First-principles data

CuCoP (P4/nmm) / r²SCAN / atomic volume: 11.8 Å³ per atom
Rh$_{2}$ZnIn (P4/mmm), biaxially strained by +1% in the (110) plane / r²SCAN / atomic volume: 15.0 Å³ per atom
Hg4PbSe4Te (Imm2) / LDA / atomic volume: 30.9 Å³ per atom
LaTaO4 (P2/c) / LDA / atomic volume: 13.2 Å³ per atom; vs measured: LaTaO4 (Cmc21): volume 13.70 Å³/atom (diffraction)
NaAsTe2 (R-3m) / mBEEF / atomic volume: 28.1 Å³ per atom
CeCuOS (P4/nmm) / MACE-MPA-0 (machine-learned potential) / atomic volume: 16.4 Å³ per atom; vs measured: volume 16.06 Å³/atom (diffraction)
Au$_{4}$PdIn (C2/m) / HSE06 / atomic volume: 17.6 Å³ per atom
YPtAs (P6$_{3}$mc) / r²SCAN / atomic volume: 20.2 Å³ per atom